Computed values

Within HSE06@PBE, WO3 (Cmcm) (+0.8% biaxial strain in the (010) plane) is found to have a calculated band-gap energy of 2.9 eV. Experiment gives unstrained WO3 (monoclinic, P21/c) a band gap of 2.61 eV (powder, UV-vis diffuse reflectance). ZrSi5C6 (P3m1, No. 156) was studied in GFN1-xTB (tight binding), where its calculated band-gap energy equals 0.7 eV. Within HSE03, TiCl4 (P2/c) (on the lattice of HfCl4) is found to have a calculated band-gap energy of 3.4 eV. Nb4ZrSe9Te (P3m1, No. 156) was studied in PBE+D3(BJ), where its calculated band-gap energy equals 0.0 eV. WMoO6 (P4mm) was studied in DFT (LDA) (remark: doubtful: the gap is so narrow that the bands may be crossed or inverted), where its calculated band-gap energy equals 0.1 eV. ZrAgZnC2 (I-4m2, No. 119) was studied in DFT (LDA), where its calculated band-gap energy equals 0.0 eV. Within DFT-PBE, Mg2SSe (P-4m2, No. 115) ((001) in-plane biaxial strain of +3.6%) is found to have a calculated band-gap energy of 2.6 eV. Pb3S2Se (I4/mmm, No. 139) (+1.5% strain applied along the [001] axis) was studied in DFT-PBEsol, where its calculated band-gap energy equals 0.2 eV.